crystal; symmetry; case; experimental value; theory; remark; result
SnS2; -; isolated sheet, under an in-plane biaxial strain of +1.5%; -; DFT (LDA); -; lowest zone-centre optic mode frequency (negative when imaginary) 196.2 1/cm
In3As2Sb; I-4m2; -; -; DFT-PBEsol; -; "C44 30.38 GPa; ν_H 0.301; Vickers hardness H_V from an empirical formula 3.531 GPa; v_L (polycrystal) 3.818 km/s; S-wave velocity of the polycrystalline material 2.038 km/s; Debye characteristic temperature from elastic data 217.5 K"
CdSnO3; R32; lattice fixed to that of ZnSnO3; unstrained CdSnO3 (Pnma): band gap 3.0 eV (powder); HSE06@PBE; -; calculated lowest direct band-gap energy E_dir 2.676 eV
SnBiSbTe4; R3m; -; -; rVV10; -; lowest zone-centre optic mode frequency (negative when imaginary) 30.12 1/cm
ScCu2InO4; C2/m; -3% biaxial strain in the (001) plane, other dimensions held; -; DFT-PBEsol; -; calculated bandgap energy 1.37 eV
Ca2TiNbO6; P4/mmm; -; -; LAK; doubtful: it includes the strain energy of another functional's geometry; E_form -3.26 eV atom⁻¹
Sc2Ge2Te5; P-3m1; -; -; DFT-HSE06; -; calculated bandgap energy 1.02 eV
HfReS2Se2; P3m1; -; -; r²SCAN+rVV10; -; N(E_F) 0.556 states/eV per atom
Ge2Sb2Te5; Cm; +1.5% [001] uniaxial strain; unstrained Ge2Sb2Te5 (trigonal, P-3m1): density 6.441 g/cm³ (X-ray density); DFT-r2SCAN; -; "a-axis lattice constant 13.71 Å; cell length b 6.083 Å; unit cell dimension c 9.719 Å; theoretical density 5.899 g cm⁻³; mean nearest-neighbour distance 2.819 Å; shortest center-to-vertex distance in the Te coordination polyhedron 2.709 Å"
Bi2InSbTe6; -; isolated sheet; -; DFT-PBEsol; doubtful; conduction band minimum below the vacuum level 4.56 eV
h-BN; -; -1.5% (0001) biaxial strain; unstrained BN (P63/mmc): volume 9.04 Å³/atom (diffraction); rev-vdW-DF2; -; volume per atom 8.7 Å^3/atom
GeBi3SbTe7; P3m1; +2.4% (0001) biaxial strain; -; rev-vdW-DF2; -; "E_strained − E_unstrained 7.457 meV per atom; average of the two in-plane principal stresses (tension taken as positive) 1.478 GPa"